Formula	Symmetry	System	Method	Remark	Result	measured
As₂SiTi₃Zr₃	#189	-	hybrid DFT (HSE06)	doubtful: it includes the strain energy of another functional's geometry	heat of formation -1.10 eV per atom	-
Cu₂O₄Si	#122	+1.6% biaxial strain in the (001) plane	DFT (r2SCAN)	-	lowest ω_opt(Γ) (< 0 if imaginary) -100.2 cm-1	-
GaSrZn	#44	-	PET-OMat-S (machine-learned potential)	-	heat of formation -0.38 eV per atom	-
Ag₂BiGaSe₄	#82	-	RS-DDH+SOC	-	calculated energy gap 1.29 eV	-
HfNTi₂	#65	-	hybrid DFT (HSE06)	without LO-TO splitting	highest Γ-point phonon frequency 655 cm-1	-
Ag₂AuLu₃Pd₆	#12	-	vdW-DF2	-	mean density of states in a window of roughly ±0.4 eV centred on EF 0.349 states/eV per atom	-
cubic perovskite Br₃CaCs	-	+1% uniaxial strain along [001], other dimensions held	DFT (r2SCAN)	-	mean NN distance 3.099 Å; d_min(Ca–first shell) 2.856 Å; longest Ca–X distance (X = first-shell neighbor) 2.885 Å	-
As2SSe2	R-3m	+3% biaxial strain in the (0001) plane	rVV10	-	volume per atom 23.9 Å3/atom	-
2H-AlCuO₂	-	+2% biaxial strain in the (11-20) plane	DFT (PBEsol)	-	lowest ω_opt(Γ) (< 0 if imaginary) 80.70 cm-1; average lattice thermal conductivity at room temperature 47.12 W/(m·K); phonon thermal conductivity perpendicular to the c-axis at room temperature 41.52 W/(m·K); lattice thermal conductivity κL along c at room temperature 58.30 W/(m·K); κl,avg (300 K, no isotope scattering) 47.67 W/(m·K)	unstrained AlCuO2 (delafossite, R-3m): thermal conductivity = 3.5 W/(m K) (298 K, bulk material)
Mg₃S₂Se₃TeZn₃	#8	-	hybrid DFT (HSE06)	-	heat of formation -1.10 eV per atom	-
Cl₆HgPt	#12	-	DFT-LDA	without LO-TO splitting	highest Γ-point phonon frequency 342 cm-1	-
Mg₂PRb₂Sb	#99	-	evGW0@PBEsol	-	calculated minimum vertical band gap 2.101 eV	-
CsO₈S₂Y	#164	-	DFT (PBEsol)	-	volume per atom 18.4 Å3/atom	-
Pb3Sn2S3Se2	R3m	at 2 GPa	DFT (PBEsol)	-	a 4.139 Å; lattice parameter c 50.71 Å; crystal density 7.369 g/cm3; mean NN distance 2.896 Å	-
rock-salt AsIn	#225	-1.5% uniaxial strain along [110]	OFR2	-	volume per atom 22.4 Å3/atom	unstrained AsIn (F-43m): volume = 27.79 Å³/atom (diffraction)
BeNaSb	#194	-	DFT (r2SCAN)	-	static dielectric constant κ 12.6	-
Mo2SiGe	Pmmm	-	DFT (PBEsol)	-	calculated energy gap 0.00 eV	-
zinc-blende SeZn	-	-	PET-OMat-S (machine-learned potential)	-	average lattice thermal conductivity at room temperature 15.88 W/(m·K); κl,avg (300 K, no isotope scattering) 16.73 W/(m·K)	thermal conductivity = 19 W/(m K) (300 K)
CaCu₂	#74	on the lattice of CaAu2	hybrid DFT (HSE06)	-	lowest ω_opt(Γ) (< 0 if imaginary) -28.63 cm-1	-
Be₃Cd₃Se₅Te	#156	-	hybrid DFT (HSE06)	-	calculated energy gap 1.97 eV	-
HfMg₃Sc₄	#123	-	DFT (r2SCAN)	-	volume per atom 23.4 Å3/atom	-
LaSCl	Pnma	-	optB88-vdW	-	volume per atom 24.0 Å3/atom	LaSCl (Pbcm): volume = 28.01 Å³/atom (diffraction)
AlGa₄N₂P₃	#160	-	DFT (PBEsol)	-	volume per atom 16.5 Å3/atom	-
Co₄Ge₄NbTa₃	#215	-0.5% uniaxial strain along [110]	DFT (PBEsol)	-	lowest ω_opt(Γ) (< 0 if imaginary) 120.9 cm-1	-
Sb₂Se₅Si₂Te	#1	-	optPBE-vdW	-	volume per atom 28.9 Å3/atom	-
CuNiSrZn	#160	-	DFT (r2SCAN)	-	mean density of states in a window of roughly ±0.2 eV centred on EF 0.488 states/eV per atom; mean magnitude of the group velocity on the Fermi surface 5.170 10⁵ m/s	-
MgNi₂P₂	#139	-	PET-OMat-S (machine-learned potential)	-	bulk modulus B 135 GPa	-
Mg₃Si₂Sr₃Zn	#189	-	PBEsol+D3(BJ)	-	heat of formation -0.32 eV per atom	-
CsRbS₂	#44	-	DFT-LDA	-	heat of formation -1.06 eV per atom	-
Ba₂NbO₆Zr	#225	at 4 GPa	DFT (r2SCAN)	-	volume per atom 14.0 Å3/atom	-
AsAuCs₂	#63	at 4 GPa	DFT (r2SCAN)	doubtful	mean clamped-ion dielectric constant 7.325; mean long-wavelength refractive index 2.706	-
NaPbSb	#216	-	DFT (r2SCAN)	-	a 7.461 Å; crystal density 5.629 g/cm3; mean NN distance 3.231 Å	-